Calculated properties

- PtAl5 (P-3m1, trigonal): r2SCAN V/N 15.7 Å³ per atom
- ScNiGe (P-62m): r2SCAN V/N 15.3 Å³ per atom
- MgAg2SnS4 (P-42m, tetragonal): PET-OMat-S (machine-learned potential) V/N 24.4 Å³ per atom
- BaSr5Si2O10 (Fmm2), -2.4% biaxial strain in the (001) plane: rigid-ion Morse (force field) V/N 14.9 Å³ per atom
- wurtzite CdSe, -1% isotropic strain within the (10-10) plane: r2SCAN V/N 28.6 Å³ per atom; vs observed: unstrained CdSe (P63mc): volume = 28.05 Å³/atom (diffraction)
- Y2GaGe (Amm2, orthorhombic): r2SCAN V/N 23.2 Å³ per atom
- CsRbS (F-43m): MS1 V/N 43.5 Å³ per atom
- ScCu2O4 (I41/a, tetragonal): r2SCAN V/N 9.9 Å³ per atom
- CuPt2Zn (I-4m2, tetragonal): TM V/N 13.8 Å³ per atom
- FeNi5 (P-6m2): PET-OMat-S (machine-learned potential) V/N 10.9 Å³ per atom
- AuAg (Pmma, orthorhombic): PBEsol V/N 16.8 Å³ per atom
- Ca4Cu4SbAs3 (I4mm), at 20 GPa: LDA V/N 15.9 Å³ per atom
- IrAgCu2 (P4/mmm, tetragonal): HSE06 V/N 13.9 Å³ per atom
- Rb2CaThS4 (P2/m, monoclinic): PBEsol V/N 28.2 Å³ per atom
- rock-salt ZnTe (Fm-3m): r2SCAN V/N 23.5 Å³ per atom; vs observed: ZnTe (F-43m): volume = 28.22 Å³/atom (diffraction)
- Ta5Ni (C2/m, monoclinic): HSE12s V/N 16.9 Å³ per atom